First-principles data

DFT (PBE) gives trigonal AlBNP (P3m1) a formation energy of -0.74 eV per atom.
DFT (r2SCAN) gives BiSbO4 (Cmmm) a formation energy of -1.41 eV per atom.
SevenNet-l3i5 (machine-learned potential) predicts that rhombohedral CaBi2SnO6 (R-3) has a C44 of 37.14 GPa, a Poisson's ratio (Hill) of 0.261, a polycrystalline longitudinal sound velocity of 4.224 km/s, a shear sound speed (polycrystalline) of 2.404 km/s and a Debye temperature from elastic constants of 318.5 K.
PBEsol+D3(BJ) gives a sheet of InS a computed energy gap of 1.64 eV.
RPBE predicts that trigonal Pb6SSe3Te2 (P3m1) has a formation energy of -0.48 eV per atom.
DFT (r2SCAN) gives orthorhombic ZrNb2N3 (Immm) (+2.4% (100) biaxial strain, out-of-plane dimension fixed) a computed energy gap of 0.00 eV.
optB88-vdW predicts that RbPb2O6I (Fm-3m) (remark: doubtful: it includes the strain energy of another functional's geometry) has a formation energy of -0.79 eV per atom.
vdW-DF2 predicts that MgZnSi2N4 (Pc) (+2.4% uniaxial strain along [010], other dimensions held) has a conduction-band effective mass of 0.33 m_0.
LAK gives wurtzite cadmium selenide ([0001] axis strained uniaxially by +1.5%) a cell volume per atom of 30.7 Å^3/atom. In the lab, unstrained CdSe (P63mc) shows a volume of 28.05 Å³/atom (diffraction).
LAK predicts that cubic potassium hexafluoromolybdate(III) (Fm-3m) has a largest local magnetic moment (spin contribution) of 2.576 Bohr magnetons.
hybrid DFT (HSE06) predicts that TiNbCrN3 (P3m1) has a largest local magnetic moment (spin contribution) of 2.696 Bohr magnetons.
MACE-MPA-0+D3(BJ) (machine-learned potential) predicts that monoclinic Sb4O3S3 (C2) has a cell volume per atom of 21.2 Å^3/atom.
GLLB-SC predicts that rhombohedral Zn2SnSiO6 (R3) (-1.2% (0001) biaxial strain) has a computed direct gap Eg,dir of 4.787 eV.
PET-OMat-S (machine-learned potential) gives monoclinic Co2NiAl (C2/m) (remark: without LO-TO splitting) a highest optical phonon frequency at Γ of 343 cm⁻¹.
DFT (PBEsol) gives cubic NiHgF3 (Pm-3m) (spin polarisation off) a unit-cell edge length a of 3.958 Å, a density ρ of 8.467 g/cm3 and an average nearest-neighbor distance of 2.143 Å.
PET-OMat-S+D3(BJ) (machine-learned potential) gives tetragonal CCdTS (I-42m) (at the lattice parameters of Cu2CdSnSe4) a minimum optical phonon frequency ω_min at the Γ point (imaginary modes negative) of 49.09 cm⁻¹.
DFT (PBEsol) gives a 2D sheet of WMoS2Se2 (under an in-plane biaxial strain of +0.8%) an average nearest-neighbor distance of 2.437 Å, a geometric thickness (center to center of the outermost atoms) of 3.349 Å, a shortest S–neighbor distance in the first coordination shell of 2.390 Å and a longest S–X distance (X = first-shell neighbor) of 2.406 Å.
DFT (r2SCAN) gives LiAlFe4Se8 (F-43m) (on the lattice of LiAlCo4Se8) a net magnetic moment μ of 0.74 μB/atom.
MACE-MPA-0 (machine-learned potential) predicts that orthorhombic TiVO4 (Cmmm) ([010] axis strained uniaxially by -3%) has a cell volume per atom of 10.4 Å^3/atom.
vdW-DF-cx gives B20 manganese monosilicide (-0.5% (001) biaxial strain) a near-Fermi-level density of states (DOS, window half-width ≈ 0.2 eV) of 0.679 states/eV per atom, a spin polarisation near the Fermi level of -43.74 % and a largest local magnetic moment (spin contribution) of 0.984 Bohr magnetons. As measured, unstrained MnSi (B20, P213) has an ordered moment of 0.4 μB (for Mn, approximate, helical ordered state).
DFT (PBE) gives cubic HfZr2In (Fm-3m) a computed energy gap of 0.00 eV.
HSE06@PBE gives monoclinic Y5LuTa2O14 (C2/m) a computed energy gap of 5.30 eV.
rSCAN predicts that hexagonal diamond silicon (P6_3/mmc) ([0001] axis strained uniaxially by +2.4%) has a hole effective mass (harmonic mean over directions) of 0.260 m_0, an E(ε) − E(0) of 7.552 meV atom⁻¹ and a uniaxial normal stress (compression negative) of 4.968 GPa. When unstrained Si (phase not stated) is measured, the hole mass is 0.16 m_e (lowest hole mass).
DFT (PBE) predicts that trigonal Ga5AlP6 (P3m1) (at the lattice parameters of Ga5AlAs6) has an average nearest-neighbor distance of 2.485 Å and an average nearest-neighbor distance at the 4-coordinate P site of 2.488 Å.
SevenNet-0 (machine-learned potential) predicts that monoclinic YScGa2O6 (P2_1/c) (-1% (001) biaxial strain) has a cell volume per atom of 12.0 Å^3/atom.
HSE06@PBE predicts that monoclinic gallium sesquisulfide has a computed direct gap Eg,dir of 2.744 eV. Experiment gives it an optical gap of 3.44 eV (α, monoclinic).
DFT-LDA gives orthorhombic GaAl2N3 (C222) (+3% (100) biaxial strain) a hole effective mass (harmonic mean over directions) of 0.560 m_0.
DFT (PBE) predicts that rhombohedral Al2PSb (R3m) (+1.6% (0001) biaxial strain) (remark: without LO-TO splitting) has a highest optical phonon frequency at Γ of 401 cm⁻¹.
DFT (PBE) gives a 2D sheet of CuSnO2 a near-Fermi-level density of states (DOS, window half-width ≈ 0.2 eV) of 0.220 states/eV per atom.
DFT (r2SCAN) gives tetragonal BaTiO3 (P4mm) (+1% biaxial strain in the (100) plane) (remark: without LO-TO splitting) a highest optical phonon frequency at Γ of 567 cm⁻¹. Experimentally, unstrained BaTiO3 (tetragonal perovskite, P4mm) has a highest zone-centre phonon of 520 cm⁻¹ (powder, 300 K, Raman spectroscopy).
revPBE predicts that orthorhombic MgPb2S2Se (Immm) (-3.6% (001) biaxial strain) has a computed direct gap Eg,dir of 0.910 eV.
PBE+U gives orthorhombic barium nickel fluoride (Cmc2_1) a largest local magnetic moment (spin contribution) of 1.830 Bohr magnetons. As measured, BaNiF4 (Cmc21) has an ordered moment of 2 μB (for Ni, approximate; moments along b axis).